Computed values

Compound, Symmetry, Case, Method, Remark, Result, lab value
triclinic La2Tm3Ru2, "P-1, No. 2", (2-10) facet, DFT-PBEsol, -, surface energy γ 1.01 J/m2, -
C15 LaOs2, "Fd-3m, No. 227", -, r²SCAN+rVV10, -, average volume per atom 19.0 Å³/atom, volume = 19.29 Å³/atom (diffraction)
monoclinic LiMgCdAlS4, "Pc, No. 7", -, r²SCAN+rVV10, -, ρ_calc 2.88 g/cc; energy above the convex hull of competing phases 10 meV per atom; E_coh 3.95 eV atom⁻¹, -
pyrochlore La2Hf2O7, Fd-3m, -, hybrid DFT (HSE06), -, calculated electronic band gap 5.96 eV, "La2Hf2O7 (Fd-3m): band gap = 5.6 eV (film, photoconductivity)"
ZrCo, Cmcm, (010) surface, r²SCAN+rVV10, -, surface energy γ 1.84 J/m2, -
cubic K6CaHg4Se4, "P-43m, No. 215", -, r²SCAN+rVV10, -, calculated electronic band gap 2.37 eV, -
monoclinic Al2Si2Te7, "C2, No. 5", -, DFT (r2SCAN), -, magnetic moment per atom 0.00 Bohr magnetons per atom, -
tetragonal Sc2Ge2O7, "P4_12_12, No. 92", (201) facet, DFT (r2SCAN), perhaps lowered by a distortion, surface energy γ 1.31 J/m2, -
orthorhombic Mo3NiPt2, "Pmmn, No. 59", -, DFT (r2SCAN), -, ρ_calc 14.12 g/cc; energy above the convex hull of competing phases 18 meV per atom; E_coh 5.69 eV atom⁻¹; density of states at the Fermi energy 0.74 per eV per atom, -
monoclinic V16Mo16O87Te, "Cm, No. 8", -, hybrid DFT (HSE06), -, calculated electronic band gap 1.29 eV, -
ZnIn2GeN4, I-4, -, hybrid DFT (HSE06), -, calculated Eg^dir 1.51 eV; calculated fundamental gap including spin–orbit effects 1.51 eV, -
monoclinic KSrPtIrO6, "P2_1/m, No. 11", -, DFT (r2SCAN), -, ρ_calc 6.77 g/cc; energy above the convex hull of competing phases 86 meV per atom; E_coh 4.64 eV atom⁻¹, -